Crystal	Space group	Case	Functional	Remark	Result	measured
Ga2InP3 (010)	Imm2	11.8 Å slab	PBEsol	-	valence band maximum below the vacuum level 5.3 eV	-
ordered Mg0.5Zn0.5O (010)	Pmc21	22.4 Å slab	PBEsol+D3(BJ)	-	calculated direct band gap 1.617 eV	Mg0.5Zn0.5O (alloy, P63mc): band gap 4.5 eV (film)
Li4AuCuSb2	R3m	(11-20) surface, 4.5 Å film	PBEsol	-	E_vac − E_CBM 3.0 eV	-
TiHg4GeSe8	C2	V_Se⁰ center (site 3 of 4), 28-atom host supercell, chemical potentials taken from the elemental phases	r2SCAN	-	formation energy E_f 1.9 eV	-
cubic Laves phase Zn2Mg	-	Sc_Mg center, on 1 of 8 sublattice sites	revPBE	-	D(E) averaged from about 0.4 eV below to about 0.4 eV above EF 0.343 states/eV per atom	-
SnCSi6 (11-20)	R3m	3.8 Å slab	PBE	-	surface energy γ 0.8 J/m²	-
ordered SnS0.5Se0.5	Pmc21	sheet, 1 monolayer	PBE0@PBE	-	valence band maximum below the vacuum level 5.0 eV	-
TiWN	P3m1	-	SevenNet-0 (machine-learned potential)	-	average volume per atom 12 Å³/atom	-
MoSTe	R3m	-	PBE+D3(BJ)	-	electron effective mass 0.56 m_0	-
monoclinic zirconium dioxide (001)	P21/c	7.8 Å slab	PET-OMat-S (machine-learned potential)	-	surface energy γ 1.2 J/m²	ZrO2 (monoclinic, P21/c): mean surface energy 3.4 J/m² (surface enthalpy, anhydrous surface, averaged over facets, calorimetry on nanoparticles)
CdZnSSe	P3m1	neutral Cd vacancy (site 1 of 3), 36-atom cell, from the pure elements	SevenNet-0 (machine-learned potential)	-	formation energy E_f 2.2 eV	-
diamond cubic Si	Fd-3m	-	MACE-MPA-0 (machine-learned potential)	-	average volume per atom 20 Å³/atom	volume 20.02 Å³/atom (diffraction)
beta-BaZn2As2	I4/mmm	(101) surface, 3.9 Å film	PBEsol	-	avg. NN distance rNN 2.579 Å; distance between the top and bottom atomic planes of the slab 2.457 Å; minimum interatomic distance 2.427 Å	-
bct carbon	I4/mmm	C_i⁰ center, 32-atom host supercell, chemical potentials taken from the elemental phases	SCC-DFTB (tight binding)	-	formation energy E_f 11.1 eV	-
rock-salt lead(II) telluride	-	In_Pb center, on 1 of 16 sublattice sites	LDA	doubtful	net μ_spin per cell 0.007 μB; largest on-site spin moment 0.001 μB	-
fcc cobalt (311)	-	13.8 Å slab	PBE	-	avg. NN distance rNN 2.444 Å; distance between the top and bottom atomic planes of the slab 12.50 Å; minimum interatomic distance 2.395 Å	-
Zr3SnO8	I-42m	-	MACE-MPA-0 (machine-learned potential)	-	mixing energy relative to SnO2 and ZrO2 in the P42/nmc structure -10.37 meV per atom	-
ordered Al0.75In0.25N	P-43m	-	PET-OMat-S (machine-learned potential)	-	aggregate shear-wave velocity VS 4.793 km/s; θD from the mean sound velocity 695.3 K	-
ordered Ge1.5Sn1.5N4	Pm	-	PBE	-	avg. distance from Sn to its 4 NNs 2.038 Å	-
Ru3CoSi8	Pm-3m	-	AM05	-	D(E) averaged from about 0.4 eV below to about 0.4 eV above EF 0.480 states/eV per atom	-
titanium mononitride	-	-	PBEsol	-	νH 0.221; aggregate compressional wave velocity VP 10.28 km/s; aggregate shear-wave velocity VS 6.152 km/s; θD from the mean sound velocity 961.1 K	Poisson's ratio 0.19 (cubic), longitudinal speed of sound 9.4 km/s (Brillouin scattering), transverse speed of sound 5.72 km/s (Brillouin scattering), Debye temperature 636 K (rock-salt (B1))
MgCdIn4O8	F-43m	-	r2SCAN	doubtful	harmonic mean of the directional hole effective masses 9.150 m_0	-
Zn17Y2	R-3m	-	r2SCAN	-	lattice parameter a 8.875 Å; lattice constant c 12.96 Å; mass density 7.265 g/cm³; avg. NN distance rNN 2.595 Å; avg. distance from Y to its 19 NNs 3.247 Å	a = 8.972, c = 13.141 Å (diffraction)
magnesium thioaluminate	Pnma	V_Mg⁰ center, 28-atom simulation cell	PBEsol+D3(BJ)	doubtful: the moment doesn't fit the electron count, so bands are partly filled on this k-mesh	net μ_spin per cell 1.186 μB; largest on-site spin moment 0.175 μB	-